{"formula": "N1 V1", "sg": "P63mc", "case": "(0001)-plane biaxial strain: +1%", "xc": "optB88-vdW", "N(EF) [states/eV per atom]": 0.533, "Fermi velocity averaged over the Fermi surface [10⁵ m/s]": 2.193, "energy relative to the unstrained structure [meV/atom]": 1.703, "half-trace of the in-plane stress tensor (compression negative) [GPa]": 2.716}
{"formula": "WGe2", "sg": "I4/mmm", "case": "-0.75% uniaxial strain along [001]", "xc": "DFT-PBEsol", "a [Å]": 3.311, "lattice constant c [Å]": 8.134, "ρ_calc [g cm⁻³]": 12.26, "average nearest-neighbor distance ⟨dNN⟩ [Å]": 2.666, "distance from tungsten to the closest atom in its first coordination shell [Å]": 2.691, "first-shell W bond distance (max.) [Å]": 2.740, "measured": "WGe2 (β, C11b MoSi2-type, I4/mmm): a = 3.32, c = 8.192 Å (high-pressure synthesised phase); unstrained WGe2 (MoSi2 type, I4/mmm): density 12.1 g/cm³ (X-ray density, Ge-rich limit of homogeneity range, X-ray powder diffraction)"}
{"formula": "Ge2 Sc2 Te5", "sg": "P-3m1", "case": "biaxially strained by +3% in the (0001) plane, cell otherwise fixed", "xc": "DFT (LDA)", "directionally averaged hole effective mass (harmonic mean) [m_0]": 0.806}
{"formula": "Cl6 Hf1 Nb1", "sg": "Fm-3m", "xc": "RPBE", "remark": "without LO-TO splitting", "highest Γ-point phonon frequency [cm^-1]": 367}
{"formula": "Al2 Mg3 S6", "sg": "R3", "xc": "SevenNet-l3i5 (machine-learned potential)", "remark": "without LO-TO splitting", "highest Γ-point phonon frequency [cm^-1]": 418}
{"formula": "Au3 Be3 Cd1 Mn1", "sg": "R3", "xc": "PET-OMat-S (machine-learned potential)", "elastic stiffness c11 [GPa]": 116.5, "elastic stiffness c12 [GPa]": 142.8, "elastic stiffness c13 [GPa]": 74.83, "elastic stiffness c33 [GPa]": 197.2, "elastic stiffness c44 [GPa]": 24.46, "maximum zone-centre phonon frequency ω_max of the modelled cell [cm^-1]": 437.6}
{"formula": "Ag1 N2 Na1 O4", "sg": "Cm", "xc": "DFT-PBE", "E_form [eV atom⁻¹]": -0.5}
{"formula": "GeSi2N4", "sg": "Pm", "case": "+1.5% uniaxial strain along [010]", "xc": "HSE06@PBE", "computed direct gap Eg,dir [eV]": 5.208}
{"formula": "O6 Sc1 Sr2 Ta1", "sg": "Amm2", "case": "strained +3.6% in shear between [001] and [100]", "xc": "DFT-PBE", "remark": "doubtful: the cell may not be fully relaxed", "computed direct gap Eg,dir [eV]": 1.522}
{"formula": "Al2 In1 N4 Y1", "sg": "Pmm2", "xc": "PBEsol0", "computed direct gap Eg,dir [eV]": 3.132}
{"formula": "BAlN2", "sg": "P-4m2", "case": "-1% biaxial strain in the (001) plane", "xc": "DFT-r2SCAN", "remark": "doubtful", "directionally averaged hole effective mass (harmonic mean) [m_0]": 0.714}
{"formula": "wurtzite BeS", "sg": "P63mc", "xc": "DFT-PBEsol", "E_form [eV atom⁻¹]": -1.1, "measured": "BeS (F-43m): formation enthalpy -233 kJ/mol (298 K, thermochemical tables)"}